First-principles data

DFT (PBEsol) predicts that the (010) surface of In2Ga2AlP5 (Imm2) (7.9 Å film) has a computed smallest direct gap of 1.411 eV.
DFT (r2SCAN) predicts that the (100) surface of Ga2AlPAs2 (I-4m2) (7.9 Å film) has an ionization energy of 5.48 eV.
DFT (PBEsol) predicts that the AgAl3Cu(11-20) surface (P3m1) (film thickness 8.4 Å) has a density of states within about 0.2 eV of the Fermi level of 0.334 states/eV per atom.
PBE+D3(BJ) predicts that a sheet of Bi2In2As3Br3 (Cm) (1 layer) has a cleavage energy of 0.42 J/m².
DFT (r2SCAN) predicts that the Si2Zr3(100) surface (P4/mbm) (film thickness 3.6 Å) (remark: doubtful: it includes the strain energy of another functional's geometry) has a surface energy of 2.38 J/m².
DFT (PBEsol) gives In substituting for Ge in Ge3Si3N8 (P-6) (1 in 6) (remark: doubtful: the moment doesn't fit the electron count, so bands are partly filled on this k-mesh) a computed widest gap near the Fermi level of 2.760 eV and a computed gap between filled and empty levels of 0.000 eV.
DFT (PBEsol) predicts that the SSeZn2(11-20) surface (P3m1) (film thickness 7.8 Å) has an electron affinity of 3.59 eV.
DFT (PBEsol) gives a thin (110)-oriented layer of AuLa (approximately 10 Å thick) a lattice constant a of 3.715 Å, a lattice constant b of 5.254 Å, a mean distance to the nearest neighbour of 3.053 Å and a height between the outermost atoms of 8.068 Å.
Stillinger-Weber (force field) predicts that Cd8SSeTe6 (F-43m) has a volume of 31.9 Å³ per atom.
DFT (PBE) gives the (11-20) surface of NaLaOSe (R3m) (8.0 Å film) an electron affinity of 2.29 eV.
DFT (LDA) gives a neutral H interstitial in ZrTi2N3 (P-3m1) (24-atom cell) a density of states within about 0.4 eV of the Fermi level of 0.375 states/eV per atom.
PBE0@PBE predicts that the (110) surface of HfSiO4 (I41/amd) (11.7 Å film) has an ionization energy of 9.57 eV.
HSE06@PBE predicts that a neutral S-on-Se antisite in Pb2SSe (P4/nmm) (32 atoms/cell) has a computed widest gap near the Fermi level of 0.556 eV and a computed gap between filled and empty levels of 0.556 eV. In the lab, undoped PbS0.5Se0.5 (alloy, Fm-3m) shows a band gap of 0.33 eV (300 K).
DFT (PBE) predicts that a 2D sheet of Mo4Se7Te has a mean distance to the nearest neighbour of 2.557 Å, a height between the outermost atoms of 3.557 Å, a lattice constant a of 6.687 Å, a mean distance from Se to its 3 nearest neighbours of 2.543 Å and a mean distance from Te to its 3 nearest neighbours of 2.717 Å.
LAK predicts that Cd incorporated on the Mg sublattice in CuMgSn (F-43m) (1 in every 8 substituted) (remark: doubtful: it includes the strain energy of another functional's geometry) has a substitution energy of 0.57 eV.
DFT (PBEsol) gives the CNNbV(11-20) surface (P3m1) (film thickness 5.8 Å) a work function of 3.98 eV.
DFT (PBEsol) predicts that MgCd2Zn2Te5 (Imm2) has a hole mass (harmonic mean over directions) of 0.207 m_e, a shear modulus (Hill average) of 16.14 GPa, a Young's modulus (Hill average) of 43.09 GPa, a Poisson's ratio (Hill average) of 0.335 and a longitudinal speed of sound in a polycrystal of 3.478 km/s.
DFT (PBEsol) gives the GaInO3(0001) surface (R-3) (film thickness 9.5 Å) (remark: doubtful: it includes the strain energy of another functional's geometry) a surface energy of 1.19 J/m².
PBE+D3(BJ) gives a 2D sheet of SbScSeTe2 (R3m) (3 layers thick) (remark: doubtful) a work function of 5.64 eV.
EAM (force field) predicts that Co2NiPt3 (C2/m) has a shear modulus (Hill average) of 63.78 GPa, a Young's modulus (Hill average) of 174.9 GPa, a Poisson's ratio (Hill average) of 0.371, a longitudinal speed of sound in a polycrystal of 4.349 km/s, a transverse speed of sound in a polycrystal of 1.970 km/s and an elastic Debye temperature of 282.5 K.
SCAN gives In4GaSb4As (Imm2) a computed band gap of 0.00 eV.
rev-vdW-DF2 gives CrReO6 (P21/m) a density of 5.883 g/cm³, a mean distance to the nearest neighbour of 1.741 Å, a lattice constant a of 3.819 Å, a lattice constant b of 3.632 Å, a lattice constant c of 13.60 Å and a β of the conventional cell of 91.06 °.
PBE+D3(BJ) gives a 2D sheet of BiSb5Te9 (Cm) (1 monolayer) an ionization energy of 4.97 eV.
LAK predicts that a neutral O monovacancy (5-fold site) in Be3O4Sr (P-62c) (48 atoms/cell) has a computed widest gap near the Fermi level of 2.790 eV and a computed gap between filled and empty levels of 2.043 eV.
optB88-vdW predicts that a 2D sheet of GaIn2Se4 (P3m1) (1 monolayer) (remark: doubtful) has a work function of 4.52 eV.
DFT (PBE) gives Pb incorporated on the Sb sublattice in anti-Th3P4-type La4Sb3 (with 16.7% lead) (remark: doubtful) a density of states within about 0.4 eV of the Fermi level of 0.831 states/eV per atom.
DFT (PBE) predicts that Bi incorporated on the Mg sublattice (next to 2 P and 2 Se) in Mg4P2Se (P4/mmm) (1 in every 16 substituted) has a lattice constant a of 5.405 Å, a lattice constant c of 5.311 Å, a mean distance from the doped site to its 4 nearest neighbours of 2.849 Å and a change in volume per atom of 2.124 %.
HSE03 predicts that K2LiNaO12Ta4 (Amm2) (remark: doubtful: it includes the strain energy of another functional's geometry) has an energy of mixing from KLiTa2O6 and KNaTa2O6 in the Pmm2 structure of 0.860 meV/atom.
DFT (PBE) gives SnSiGe2 (Cm) a volume of 25.8 Å³ per atom.
DFT (r2SCAN) predicts that beta-Sn3N4 (P63/m) has a volume of 16.6 Å³ per atom.
PBE+D3(BJ) predicts that a neutral Ga interstitial in Ga2TeSe (P3m1) (48-atom cell) (remark: doubtful) has a computed widest gap near the Fermi level of 0.335 eV. In experiments on GaTe0.5Se0.5 (alloy, monoclinic, C2/m), the band gap is 1.8 eV (nanostructure, photoluminescence).
DFT (PBEsol) gives a 2D sheet of Mo3Te8W an electron affinity of 3.71 eV.